Formula  Space group  System  Functional  Remark  Average volume per atom [Å^3/atom]  expt.
TaMnPt2  I4/mmm  -  BEEF-vdW  -  15.5  -
ZrVW  Imma  -1.2% [001] uniaxial strain  DFT-PBEsol  -  17.0  -
ordered Ge0.8Si0.2C  Cm  +0.5% [010] uniaxial strain  MACE-MPA-0 (machine-learned potential)  -  12.1  -
YAuO2  P63/mmc  +3% uniaxial strain along [11-20]  DFT-PBEsol  -  16.4  -
K3AlF6  I4/mmm  -  vdW-DF-cx  -  16.8  -
PbS  Cmcm  -  DFT (LDA)  -  24.2  PbS (Fm-3m): volume 26.06 Å³/atom (250 K, diffraction)
PbSn2Mg2Te5  I4mm  -  DFT-r2SCAN  -  30.8  -
NbRu4Al3  Cmmm  -  DFT-PBEsol  -  13.8  -
Mn5Co6Ga  Cmmm  -  DFT-HSE06  doubtful: the cell isn't fully relaxed  13.3  -
Ir2Rh3Ag  P3m1  -0.75% [0001] uniaxial strain  PET-MAD-S 1.6 (machine-learned potential)  -  14.4  -
stannite Cu2CdSnS4  I-42m  +0.5% [110] uniaxial strain  PET-OMat-S (machine-learned potential)  -  21.7  -
Sc2TeSe  P4/mmm  -  DFT (LDA)  -  21.4  -
Sn3CoNi12  P4/mmm  -  DFT-r2SCAN  -  12.1  -
Sr3CaAu6Ag2  F222  2 GPa  DFT-PBEsol  -  23.3  -
SrZrSb  I4/mmm  +1.2% biaxial strain parallel to (001)  DFT (LDA)  -  28.0  -
AgTlBr2Cl2  Cm  -  r2SCAN+D3(BJ)  -  27.3  -
Al7PAs2Sb4  R3m  -  PET-OMAD-S (machine-learned potential)  -  25.9  -
Sc4IrCoPd2  R-3m  -  MACE-MPA-0 (machine-learned potential)  -  17.0  -
SrPtSb2O6  R3  -  DFT-PBEsol  -  15.2  -
H8Zn3P2O12  P21/c  -  DFT-HSE06  -  9.2  H8Zn3P2O12 (Pnma): volume 9.72 Å³/atom (diffraction)
TlCdCrBr6  P312  -  DFT-PBEsol  -  31.6  -
ordered TiCl1.5Br1.5  Amm2  +3% biaxial strain parallel to (010)  BEEF-vdW  -  30.6  -
Ba2H3Br  P-3m1  -  DFT-PBEsol  -  20.9  volume 21.56 Å³/atom (diffraction)
CoNi3Si8  Cmmm  +2.25% biaxial strain parallel to (010)  DFT-r2SCAN  -  13.0  -
W2Mo2Ni  P1  +0.75% biaxial strain parallel to (001)  DFT-r2SCAN  -  15.0  -
Ta2CrFe  P4/mmm  -  DFT-PBEsol  -  14.0  -
ordered Sn0.2Ge0.8Se  C2/m  -0.5% [100] uniaxial strain  GAM  -  26.4  -
LaAs  Pm-3m  -  MS0  -  25.9  LaAs (Fm-3m): volume 29.09 Å³/atom (diffraction)
NdAlSi2  P-3m1  -  MACE-MPA-0 (machine-learned potential)  -  20.7  -
Bi8Te3  R-3m  6 GPa  BEEF-vdW  -  32.7  -
Tl2YBiS4  Imma  -  DFT-PBEsol  -  24.9  -
Cr4ZrSe8  P-3m1  no spin  DFT-PBEsol  -  17.6  -